DFT results

Task: estimate the HISS result for orthorhombic HgZnI4 (space group Pban).
Answer: HISS-predicted energy gap 2.77 eV and computed Eg^dir − Eg (HISS) 0.00 eV

Task: estimate the HISS result for CdTlSb (space group Pnma).
Answer: HISS-predicted energy gap 0.00 eV

Q: What does HISS give for AgAlO2 (space group Pna21)?
A: The HISS-predicted energy gap is 3.25 eV and the computed Eg^dir − Eg (HISS) is 0.25 eV.
Measurements on it find an optical gap of 2.95 eV (at an unstated temperature, on a powder).

Task: estimate the HISS result for tetragonal Cu3GaTe2I2 (space group P-4m2).
Answer: HISS-predicted energy gap 1.63 eV and computed Eg^dir − Eg (HISS) 0.00 eV

Q: What does HISS give for WOSCl6 (space group C2)?
A: The HISS-predicted energy gap is 1.69 eV and the computed Eg^dir − Eg (HISS) is 0.02 eV.

Task: estimate the HISS result for Cs2AlBS4 (space group C2).
Answer: HISS-predicted energy gap 4.90 eV and computed Eg^dir − Eg (HISS) 0.32 eV

Task: estimate the HISS result for tetragonal CsHg2ScCl6 (space group I-4m2).
Answer: HISS-predicted energy gap 3.24 eV and computed Eg^dir − Eg (HISS) 0.00 eV